As measured, AlAg (R-3m) has a volume of 17.18 Å³/atom (diffraction).
Task: estimate the DFT-LDA result for hexagonal AlAg (#187) (1/1 superlattice).
Answer: V/N 15.8 Å3/atom

Q: What does r²SCAN give for monoclinic Hf₄InGa (#12)?
A: The V/N is 20.7 Å3/atom.

Experiment gives Hf2Ga (I4/mcm) a volume of 19.74 Å³/atom (diffraction).
Task: estimate the PET-MAD-S 1.6 (machine-learned potential) result for Hf2Ga (I4/mcm).
Answer: V/N 19.5 Å3/atom

Task: estimate the GGA-PBEsol result for orthorhombic SrCaGe₂O₆ (#51) (2/2 superlattice).
Answer: V/N 10.7 Å3/atom

Q: What does PET-OMat-S (machine-learned potential) give for orthorhombic SrAg₂Al (#63)?
A: The V/N is 24.2 Å3/atom.

Task: estimate the GGA-PBEsol result for Fe3AlSi2 (P4/mmm).
Answer: V/N 10.7 Å3/atom

Task: estimate the r²SCAN result for tetragonal Ta₄AuGa (#97).
Answer: V/N 17.5 Å3/atom

Task: estimate the HSE result for orthorhombic YSn (#63).
Answer: V/N 27.4 Å3/atom

Q: What does PET-MAD-S 1.6 (machine-learned potential) give for monoclinic BaCaPt₄Bi₂Sb₂ (#11) (2/2 superlattice)?
A: The V/N is 24.6 Å3/atom.

Task: estimate the GGA-PBEsol result for rhombohedral Hf₃Zr₃PtPd (#148) (2/2 superlattice).
Answer: V/N 19.4 Å3/atom

Measurements on CaAu3Ga (Pa-3) find a volume of 18.77 Å³/atom (273 K, diffraction).
Task: estimate the MACE-MPA-0 (machine-learned potential) result for CaAu3Ga (I4mm).
Answer: V/N 21.6 Å3/atom

Q: What does PET-OMat-S (machine-learned potential) give for rhombohedral Pt₂Mg₃Ag₃ (#166) (1/1 superlattice)?
A: The V/N is 17.1 Å3/atom.

Q: What does HSE give for tetragonal Mg₂LiY (#123) (2/2 superlattice)?
A: The V/N is 24.6 Å3/atom.

Q: What does HSE give for orthorhombic Au₈CuAgIn₂ (#51) (2/2 superlattice)?
A: The V/N is 17.8 Å3/atom.

Q: What does GGA-PBEsol give for cubic LaScAl₄ (#216) (1/1 superlattice)?
A: The V/N is 20.0 Å3/atom.

Task: estimate the EAM (force field) result for orthorhombic Ni₃Cu (#44).
Answer: V/N 11.2 Å3/atom

Task: estimate the GGA-PBEsol result for orthorhombic Zr₄In₂AlGa (#65) (2/2 superlattice).
Answer: V/N 19.9 Å3/atom

Task: estimate the HSE result for rhombohedral SrAsH (#160).
Answer: V/N 22.4 Å3/atom

Q: What does r²SCAN give for tetragonal Ca₂MoSeO₈ (#82) (1/1 superlattice)?
A: The V/N is 12.7 Å3/atom.

Task: estimate the r²SCAN result for VW3 (Immm).
Answer: V/N 15.3 Å3/atom

Task: estimate the HSE12 result for CaLaTe2 (P4/mmm).
Answer: V/N 33.1 Å3/atom

Q: What does HSE06+D3(BJ) give for TaNbS4 (R3m) (2 + 2 superlattice)?
A: The V/N is 17.8 Å3/atom.

Measurements on TiCo3 (Pm-3m) find a volume of 11.38 Å³/atom (diffraction).
Task: estimate the r2SCAN+rVV10 result for L12 TiCo₃ (remark: doubtful).
Answer: V/N 11.4 Å3/atom

Task: estimate the r²SCAN result for trigonal Y₂CuAgO₄ (#164) (2/2 superlattice).
Answer: V/N 15.9 Å3/atom